tetragonal Fe5Si7 (I4mm, No. 107) by r²SCAN → density of states within about 0.4 eV of the Fermi level 0.525 states/eV per atom, spin polarisation near the Fermi level -57.07 %, largest spin moment on one atom 1.417 μB
orthorhombic YNiGe2 (Cmcm, No. 63) by r²SCAN → energy of formation -0.76 eV per atom
triclinic C9Cl5N (P-1, No. 2) by SevenNet-0+D3(BJ) (machine-learned potential) → bulk modulus 10 GPa
tetragonal NaLaRu2O6 (P4/mmm, No. 123) by SevenNet-l3i5 (machine-learned potential) → elastic constant C44 30.20 GPa, Poisson's ratio (Hill average) 0.377, longitudinal speed of sound in a polycrystal 6.101 km/s, transverse speed of sound in a polycrystal 2.708 km/s, elastic Debye temperature 392.8 K
trigonal La3Y2LuO9 (P3m1, No. 156), -0.75% (10-10) biaxial strain by HSE → computed band gap 4.94 eV
HfV2N (Cmc21) by r²SCAN → density 9.212 g/cm³, mean distance to the nearest neighbour 1.999 Å, lattice constant a 3.097 Å, lattice constant b 14.08 Å, lattice constant c 4.867 Å, mean distance from the V site to its first shell of neighbours 1.989 Å
monoclinic IrNiFe2Ag3 (Cm, No. 8) by r²SCAN → energy of formation 0.27 eV per atom
monoclinic Na2Cr2O7 (C2/m, No. 12) by SevenNet-0 (machine-learned potential) → volume 15.7 Å³ per atom [experiment: Na2Cr2O7 (P-1): volume = 14.51 Å³/atom (diffraction)]